Calculated properties

WCrS2Se2 (space group #156) (biaxially strained by -3% in the (0001) plane) was studied in PET-MAD-S 1.6+D3(BJ) (machine-learned potential) (remark: without LO-TO splitting), where its highest phonon wavenumber at q = 0 (without LO–TO splitting) equals 466 cm-1.
SnSi2GeO8 (space group #5) was studied in DFT (PBEsol) (remark: without LO-TO splitting), where its highest phonon wavenumber at q = 0 (without LO–TO splitting) equals 1070 cm-1.
pyrite-type MgTe2 (space group #205) (biaxially strained by +0.75% in the (111) plane) was studied in DFT-LDA (remark: without LO-TO splitting), where its highest phonon wavenumber at q = 0 (without LO–TO splitting) equals 235 cm-1.
Within MACE-MPA-0+D3(BJ) (machine-learned potential), Sc2CdSnO6 (space group #187) (remark: without LO-TO splitting) is found to have a highest phonon wavenumber at q = 0 (without LO–TO splitting) of 624 cm-1.
Within MACE-MPA-0 (machine-learned potential), Ti2Cd (space group #139) (in the Hf2Cd lattice) (remark: without LO-TO splitting) is found to have a highest phonon wavenumber at q = 0 (without LO–TO splitting) of 231 cm-1.
Within PET-OMat-S (machine-learned potential), Fe2Co4ZnSi (space group #166) (remark: without LO-TO splitting) is found to have a highest phonon wavenumber at q = 0 (without LO–TO splitting) of 334 cm-1.
Within DFT (PBEsol), rocksalt SnSe (uniaxial strain ε = -1.5% along [001]) (remark: without LO-TO splitting) is found to have a highest phonon wavenumber at q = 0 (without LO–TO splitting) of 61 cm-1.
HfO2 (space group #137) (biaxially strained by -2% in the (001) plane) was studied in DFT (PBEsol) (remark: without LO-TO splitting), where its highest phonon wavenumber at q = 0 (without LO–TO splitting) equals 717 cm-1. In the lab, unstrained HfO2 (P21/c) shows a highest zone-centre phonon of 773 cm⁻¹ (Raman scattering).
Within DFT (PBE), CaCN2 (space group #166) (uniaxial strain ε = +2.4% along [11-20]) (remark: without LO-TO splitting) is found to have a highest phonon wavenumber at q = 0 (without LO–TO splitting) of 2044 cm-1. When unstrained CaCN2 (R-3m) is measured, the highest zone-centre phonon is 2031 cm⁻¹ (powder, IR absorption).
2H-Si0.5Ge0.5 (uniaxial strain ε = -1.5% along [1-100]) was studied in Tersoff (force field) (remark: without LO-TO splitting), where its highest phonon wavenumber at q = 0 (without LO–TO splitting) equals 457 cm-1. Experiment gives Si0.5Ge0.5 (diamond-type random alloy, Fd-3m) a highest zone-centre phonon of 490 cm⁻¹ (film, 300 K, Raman scattering).
CoCu3 (space group #166) was studied in EAM (force field) (remark: without LO-TO splitting), where its highest phonon wavenumber at q = 0 (without LO–TO splitting) equals 290 cm-1.
CuIn4 (space group #139) was studied in SevenNet-l3i5 (machine-learned potential) (remark: without LO-TO splitting), where its highest phonon wavenumber at q = 0 (without LO–TO splitting) equals 114 cm-1.
BaSrZrNbO6 (space group #99) was studied in SevenNet-0 (machine-learned potential) (remark: without LO-TO splitting), where its highest phonon wavenumber at q = 0 (without LO–TO splitting) equals 641 cm-1.
Cs2SnI6 (space group #225) (biaxially strained by -3% in the (001) plane) was studied in WC (remark: without LO-TO splitting), where its highest phonon wavenumber at q = 0 (without LO–TO splitting) equals 170 cm-1.
wurtzite CdTe (space group P63mc) (+1.5% uniaxial strain along [1-100]) was studied in r2SCAN meta-GGA (remark: without LO-TO splitting), where its highest phonon wavenumber at q = 0 (without LO–TO splitting) equals 142 cm-1. Experiment gives unstrained CdTe (F-43m) a highest zone-centre phonon of 141 cm⁻¹ (Raman scattering).
KMgF3 fluoroperovskite (+1% equibiaxial strain in (110), other strain components zero) was studied in RPBE (remark: without LO-TO splitting), where its highest phonon wavenumber at q = 0 (without LO–TO splitting) equals 364 cm-1. When unstrained KMgF3 (Pm-3m) is measured, the highest zone-centre phonon is 456.7 cm⁻¹ (single crystal, infrared reflectivity at room temperature).